{"formula": "Tm2Ni3Si5", "sg": "Ibam", "xc": "PBE", "length of lattice vector a [Å]": 9.571, "b-axis length [Å]": 11.03, "unit cell dimension c [Å]": 5.597}
{"formula": "MoReSn2S8", "sg": "P3m1", "case": "-1.5% biaxial strain in the (0001) plane", "xc": "PBE+D3(BJ)", "length of lattice vector a [Å]": 3.342, "unit cell dimension c [Å]": 23.69, "density [g/cc]": 5.624, "mean nearest-neighbor separation [Å]": 2.482, "shortest Re–neighbor distance in the first coordination shell [Å]": 2.402, "largest Re–ligand distance in the first coordination shell [Å]": 2.406}
{"formula": "TiNbAlC", "sg": "P-3m1, trigonal", "case": "+0.75% isotropic strain within the (0001) plane", "xc": "PBE", "length of lattice vector a [Å]": 3.115, "unit cell dimension c [Å]": 13.81, "density [g/cc]": 5.145, "mean nearest-neighbor separation [Å]": 2.338, "shortest Nb–neighbor distance in the first coordination shell [Å]": 2.182, "largest Nb–ligand distance in the first coordination shell [Å]": 2.182}
{"formula": "Ga5PAs4", "sg": "R3m", "case": "+0.5% biaxial strain in the (0001) plane", "xc": "PBEsol", "length of lattice vector a [Å]": 3.991, "unit cell dimension c [Å]": 48.51, "density [g/cc]": 5.056, "mean nearest-neighbor separation [Å]": 2.426, "shortest P–neighbor distance in the first coordination shell [Å]": 2.359, "largest P–ligand distance in the first coordination shell [Å]": 2.416}
{"formula": "NaLiCrO3", "sg": "P1, triclinic", "xc": "PBE+U", "length of lattice vector a [Å]": 5.107, "b-axis length [Å]": 5.166, "unit cell dimension c [Å]": 5.416}
{"formula": "yttrium scandate (YScO3)", "sg": "P63/mmc, hexagonal", "case": "uniaxial strain ε = +1.6% along [1-100]", "lab value": "unstrained YScO3 (perovskite, Pnma): density = 4.931 g/cm³ (from unit-cell volume)", "xc": "PBE", "length of lattice vector a [Å]": 3.620, "unit cell dimension c [Å]": 12.33, "density [g/cc]": 4.364, "mean nearest-neighbor separation [Å]": 2.119, "shortest O–neighbor distance in the first coordination shell [Å]": 2.072, "largest O–ligand distance in the first coordination shell [Å]": 2.326}
{"formula": "defect chalcopyrite cadmium indium selenide", "sg": "I-4, tetragonal", "lab value": "a = 5.81 Å (β, 300 K), density = 5.54 g/cm³ (β)", "xc": "PBE", "length of lattice vector a [Å]": 5.995, "unit cell dimension c [Å]": 11.78, "density [g/cc]": 5.164, "mean nearest-neighbor separation [Å]": 2.644, "shortest In–neighbor distance in the first coordination shell [Å]": 2.635, "largest In–ligand distance in the first coordination shell [Å]": 2.638}
{"formula": "ordered Ge0.25Si0.75", "sg": "R3m, rhombohedral", "case": "-1% isotropic strain within the (0001) plane", "xc": "PBEsol", "length of lattice vector a [Å]": 3.849, "unit cell dimension c [Å]": 19.12, "density [g/cc]": 3.185, "mean nearest-neighbor separation [Å]": 2.358, "shortest Si–neighbor distance in the first coordination shell [Å]": 2.350, "largest Si–ligand distance in the first coordination shell [Å]": 2.406}
{"formula": "NbV2In", "sg": "Ama2", "case": "-1.5% biaxial strain in the (001) plane", "xc": "PBE", "length of lattice vector a [Å]": 4.996, "b-axis length [Å]": 6.760, "unit cell dimension c [Å]": 7.822, "density [g/cc]": 7.785, "mean nearest-neighbor separation [Å]": 2.611, "shortest Nb–neighbor distance in the first coordination shell [Å]": 2.573}
{"formula": "BiSb3Se2Te4", "case": "nanosheet, +1% uniaxial strain along the shortest lattice vector", "xc": "PBEsol", "length of lattice vector a [Å]": 4.225, "b-axis length [Å]": 7.240, "mean nearest-neighbor separation [Å]": 2.971, "z_max − z_min of the atomic positions [Å]": 7.063, "shortest Te–neighbor distance in the first coordination shell [Å]": 2.937, "largest Te–ligand distance in the first coordination shell [Å]": 3.040}
{"formula": "Nb3Co8Al", "sg": "R3m, rhombohedral", "xc": "PBE", "length of lattice vector a [Å]": 4.731, "unit cell dimension c [Å]": 23.18, "density [g/cc]": 8.619, "mean nearest-neighbor separation [Å]": 2.474}
{"formula": "Sb2O2ClBr", "case": "nanosheet, +1.2% in-plane uniaxial strain perpendicular to the shortest lattice vector", "xc": "PBEsol", "length of lattice vector a [Å]": 3.736, "b-axis length [Å]": 7.597, "mean nearest-neighbor separation [Å]": 2.500, "z_max − z_min of the atomic positions [Å]": 5.554, "shortest O–neighbor distance in the first coordination shell [Å]": 2.232, "largest O–ligand distance in the first coordination shell [Å]": 2.264}
{"formula": "BaCoF4", "sg": "Cmc21, orthorhombic", "case": "-0.5% isotropic strain within the (001) plane", "lab value": "BaCoF4 (Cmc21): a = 4.217, b = 14.657, c = 5.866 Å (296 K, diffraction, on the paper's own axes); unstrained BaCoF4 (Cmc21): density = 4.98 g/cm³ (single crystal)", "xc": "r2SCAN", "length of lattice vector a [Å]": 4.166, "b-axis length [Å]": 14.36, "unit cell dimension c [Å]": 5.924, "density [g/cc]": 5.102, "mean nearest-neighbor separation [Å]": 2.115, "shortest Ba–neighbor distance in the first coordination shell [Å]": 2.632}
{"formula": "Ti4CdSnC2", "sg": "P-6m2", "xc": "LDA", "length of lattice vector a [Å]": 3.077, "unit cell dimension c [Å]": 13.77, "density [g/cc]": 6.565, "mean nearest-neighbor separation [Å]": 2.302, "shortest Sn–neighbor distance in the first coordination shell [Å]": 2.901, "largest Sn–ligand distance in the first coordination shell [Å]": 3.077}
{"formula": "GaVS4", "sg": "Cmcm, orthorhombic", "xc": "PBEsol", "length of lattice vector a [Å]": 6.830, "b-axis length [Å]": 10.01, "unit cell dimension c [Å]": 7.095, "density [g/cc]": 3.407, "mean nearest-neighbor separation [Å]": 2.180, "shortest V–neighbor distance in the first coordination shell [Å]": 2.074}
{"formula": "gallium(II) sulfide (GaS)", "sg": "I4/mcm, tetragonal", "case": "P = 2 GPa", "lab value": "GaS (hexagonal (lamellar), P63/mmc) at ambient pressure: density = 3.86 g/cm³", "xc": "r2SCAN", "length of lattice vector a [Å]": 7.364, "unit cell dimension c [Å]": 5.943, "density [g/cc]": 4.195, "mean nearest-neighbor separation [Å]": 2.457, "average first-shell bond length around the Ga site [Å]": 2.861}
{"formula": "B20 nickel monosilicide", "case": "uniaxial strain ε = -3% along [111]", "lab value": "unstrained NiSi (Pnma): density = 5.927 g/cm³ (X-ray)", "xc": "PBE", "length of lattice vector a [Å]": 4.506, "density [g/cc]": 6.305, "mean nearest-neighbor separation [Å]": 2.362, "shortest Si–neighbor distance in the first coordination shell [Å]": 2.322, "largest Si–ligand distance in the first coordination shell [Å]": 2.455, "mean transverse strain ε_trans [%]": 1.076}
{"formula": "HfVN2", "sg": "P4/mmm", "xc": "PBE", "remark": "not the ground state", "length of lattice vector a [Å]": 3.101, "unit cell dimension c [Å]": 4.393, "density [g/cc]": 10.12, "mean nearest-neighbor separation [Å]": 2.193, "shortest V–neighbor distance in the first coordination shell [Å]": 2.193, "largest V–ligand distance in the first coordination shell [Å]": 2.196}
{"formula": "Au2NiFeF7", "sg": "Imma", "xc": "PBE+U", "length of lattice vector a [Å]": 7.657, "b-axis length [Å]": 10.92, "unit cell dimension c [Å]": 7.380}
{"formula": "TiRuPt2Si8", "sg": "Cmmm, orthorhombic", "case": "P = 12 GPa", "xc": "PBEsol", "length of lattice vector a [Å]": 6.816, "b-axis length [Å]": 13.70, "unit cell dimension c [Å]": 3.702, "density [g/cc]": 7.341, "mean nearest-neighbor separation [Å]": 2.446, "⟨d⟩ from the Pt site to its 8 NNs [Å]": 2.467}
{"formula": "ScV3ZnO8", "sg": "Cc, monoclinic", "xc": "PBE+U", "length of lattice vector a [Å]": 5.961, "b-axis length [Å]": 10.36, "unit cell dimension c [Å]": 9.647, "β angle of the conventional unit cell [degrees]": 90.70}
{"formula": "W3MoO12", "sg": "P4", "case": "-2% uniaxial strain along [001]", "xc": "PBEsol", "length of lattice vector a [Å]": 5.259, "unit cell dimension c [Å]": 7.725, "density [g/cc]": 6.524, "mean nearest-neighbor separation [Å]": 1.831, "shortest O–neighbor distance in the first coordination shell [Å]": 1.741, "largest O–ligand distance in the first coordination shell [Å]": 1.905}
{"formula": "Hf2ZrTi2N5", "sg": "Cm, monoclinic", "xc": "PBE", "length of lattice vector a [Å]": 9.945, "b-axis length [Å]": 4.456, "unit cell dimension c [Å]": 7.039, "density [g/cc]": 9.232, "mean nearest-neighbor separation [Å]": 2.189, "β angle of the conventional unit cell [degrees]": 134.9}
{"formula": "SrAl2TiO6", "sg": "I-42m, tetragonal", "xc": "r2SCAN", "length of lattice vector a [Å]": 5.204, "unit cell dimension c [Å]": 7.301, "density [g/cc]": 4.794, "mean nearest-neighbor separation [Å]": 1.956}